First-principles data

Q: What does DFT (PBEsol) give for a (10-10)-oriented film of ZrN (approx. thickness 8 Å, C instead of the outermost N)?
A: The work function Φ is 4.62 eV.

Task: estimate the DFT (PBE) result for an isolated sheet of WS<sub>2</sub> (P6<sub>3</sub>/mmc, hexagonal) (thickness 1 layer).
Answer: calculated band gap 1.93 eV
When WS2 (2H monolayer, P63/mmc) is measured, the optical gap is 2.02 eV (monolayer, film, 80 K, photoluminescence).

Q: What does PW91 give for a neutral Sn vacancy (site 1 of 3) in SnSiGe2 (Pm) (24-atom cell, from the pure elements) (remark: doubtful: it includes the strain energy of another functional's geometry)?
A: The defect formation energy is 1.63 eV.

Task: estimate the HSE06 hybrid DFT result for the (10-10) facet of 2H-AlP (13.5 Å thick film) (remark: doubtful: the step to a band edge, which was taken from another method's bands, may not hold here).
Answer: E<sub>vac</sub> − E<sub>CBM</sub> 3.66 eV

Q: What does optB88-vdW give for a neutral vacant Nb site (VNb) in TaNbP<sub>2</sub> (Imm2, orthorhombic) (vs. pure elements, 32 atoms/cell) (remark: doubtful: it includes the strain energy of another functional's geometry)?
A: The defect formation energy is 4.44 eV.

Task: estimate the SevenNet-0 (machine-learned potential) result for the (0 1 0) facet of In<sub>3</sub>PSb<sub>2</sub> (Imm2, orthorhombic) (13.4 Å thick film).
Answer: E<sub>surf</sub> 0.28 J m-2

Q: What does DFT (PBEsol) give for the (11-20) facet of InGaNSb (R3m, rhombohedral) (3.9 Å thick film)?
A: The calculated minimum direct band gap is 1.581 eV.

Task: estimate the rSCAN result for an isolated sheet of InAlSTe<sub>2</sub>.
Answer: electronic density of states near the Fermi level (within about 0.4 eV) 0.258 states/eV per atom

Task: estimate the DFT (PBE) result for the (1 0 0) facet of SiGeO<sub>4</sub> (P2<sub>1</sub>, monoclinic) (8.8 Å thick film).
Answer: E<sub>surf</sub> 1.19 J m-2

Task: estimate the r2SCAN meta-GGA result for the (11-20) facet of Si<sub>2</sub>CGe (R3m, rhombohedral) (5.2 Å thick film).
Answer: work function Φ 4.97 eV

Q: What does DFT (PBE) give for Ag substituting for Au in Au2Pb (Fd-3m) (1 in 16)?
A: The unit-cell parameter a is 8.109 Å, the average of the 6 shortest interatomic distances from the doping site is 2.857 Å and the volume change per atom is -0.015 %.

Task: estimate the DFT-LDA result for an isolated sheet of 4H-PbI<sub>2</sub> (3-layer stack).
Answer: calculated minimum direct band gap 2.199 eV
Experiment gives PbI2 (P63mc) an optical gap of 2.58 eV (nanostructure, 3 layers, 3 nm, 4 K, exciton photoluminescence peak wavelength).